Crystal	Symmetry	System	Method	Remark	Result	observed
C26H10N4Se4	P-1	-	r2SCAN+rVV10	-	reciprocal of the direction-averaged inverse hole effective mass 1.831 m₀	-
C14H16Cl2N2O6	P-1	-1.2% biaxial strain in the (100) plane	r2SCAN+D4	doubtful	reciprocal of the direction-averaged inverse hole effective mass 4.792 m₀	-
wolframite indium tantalate	-	+1% biaxial (001) strain at constant perpendicular cell length	r²SCAN	-	reciprocal of the direction-averaged inverse hole effective mass 2.038 m₀; energy relative to the unstrained structure 2.824 meV atom⁻¹; mean in-plane stress (negative in compression) 4.067 GPa	-
Li2ZnSiS2Te2	C2	-	PBEsol	-	reciprocal of the direction-averaged inverse hole effective mass 1.101 m₀; 50th-percentile optical transition energy 4.994 eV	-
GeTiO3	P4mm	at 12 GPa	AM05	-	reciprocal of the direction-averaged inverse hole effective mass 0.520 m₀	-
Ge2SeTe	-	sheet, -1.5% uniaxial strain along a shortest lattice vector	PBEsol	-	reciprocal of the direction-averaged inverse hole effective mass 0.118 m₀; energy relative to the unstrained structure 1.226 meV atom⁻¹; in-plane uniaxial stress (+ tensile, − compressive) -0.600 N/m	-
thiourea (CH4N2S) phase VI	Pnma	at 2 GPa	rVV10	-	reciprocal of the direction-averaged inverse hole effective mass 1.774 m₀	-
Sc3BiTe5Se	P21/m	-	GLLB-SC	-	reciprocal of the direction-averaged inverse hole effective mass 0.461 m₀	-
YAlGeO5	Pbam	ε_biax = +3% in the (010) plane	r²SCAN	doubtful	reciprocal of the direction-averaged inverse hole effective mass 3.442 m₀	-
PdS2Br6	P-1	at 8 GPa	optB88-vdW	doubtful: the gap is so narrow that the bands may be inverted	reciprocal of the direction-averaged inverse hole effective mass 0.523 m₀	-
ordered Hg0.2Cd0.8Te	Cm	constrained to the HgZn4Te5 lattice	r2SCAN+rVV10	-	reciprocal of the direction-averaged inverse hole effective mass 0.185 m₀	-
Te2Se	P63mc	[0001] axis strained uniaxially by +3%	TASK	doubtful	reciprocal of the direction-averaged inverse hole effective mass 0.541 m₀	-
Rb2NiBrCl2I	Amm2	on the lattice of Rb2PdBrCl2I	HSE06	doubtful	reciprocal of the direction-averaged inverse hole effective mass 1.867 m₀	-
CuBiSeTe	R-3m	-	LDA	doubtful: the gap is so narrow that the bands may be inverted	reciprocal of the direction-averaged inverse hole effective mass 0.225 m₀	-
Cs2TaSBr5	I4mm	-	EV93	doubtful	reciprocal of the direction-averaged inverse hole effective mass 1.929 m₀	-
ordered KAlS1.5Te0.5	C2	-	PBEsol	doubtful	reciprocal of the direction-averaged inverse hole effective mass 1.005 m₀	-
tetragonal tungsten bronze K0.6Li0.4NbO3	P4/mbm	ε_biax = +1.5% in the (110) plane	r²SCAN	-	reciprocal of the direction-averaged inverse hole effective mass 1.987 m₀; energy relative to the unstrained structure 6.724 meV atom⁻¹; mean in-plane stress (negative in compression) 5.489 GPa	-
TlNO2	P3121	+2.4% biaxial strain in the (0001) plane	HSE06	doubtful	reciprocal of the direction-averaged inverse hole effective mass 2.437 m₀	-
La2PbI2	R-3m	+1% biaxial (001) strain at constant perpendicular cell length	rev-vdW-DF2	-	reciprocal of the direction-averaged inverse hole effective mass 0.623 m₀; 50th-percentile optical transition energy 1.241 eV; energy relative to the unstrained structure 1.490 meV atom⁻¹; mean in-plane stress (negative in compression) 0.609 GPa	-
Rb2K2Zn2SnSi	Amm2	-	r²SCAN	-	reciprocal of the direction-averaged inverse hole effective mass 1.110 m₀	-
bromoform (CHBr3)	P63	external pressure of 2 GPa	LDA	doubtful	reciprocal of the direction-averaged inverse hole effective mass 1.714 m₀	-
CuFeBr2I2	P1	-	r2SCAN+rVV10	doubtful	reciprocal of the direction-averaged inverse hole effective mass 1.583 m₀	-
H3Se2	P1	external pressure of 1 GPa	rev-vdW-DF2	doubtful	reciprocal of the direction-averaged inverse hole effective mass 0.990 m₀	-
WSe2	P-6m2	-1.5% biaxial strain in the (0001) plane	HSE06+D3	doubtful	reciprocal of the direction-averaged inverse hole effective mass 0.555 m₀	WSe2 (single layer, P63/mmc): hole mass 0.54 m_e (monolayer, film, ARPES)